Computed values

crystal; space group; system; measured; functional; remark; top zone-centre optical mode [cm-1]
GaP; F-43m; on the lattice of InP; unstrained GaP (zinc blende, F-43m): highest zone-centre phonon = 367 cm⁻¹ (Raman spectroscopy); SCAN; without LO-TO splitting; 251
Fe1 Si1; P2₁3; same cell size and shape as RuSi; unstrained Fe1 Si1 (cubic B20, P213): highest zone-centre phonon = 454 cm⁻¹ (single crystal, 4 K, far-infrared reflectivity); PBE; without LO-TO splitting; 339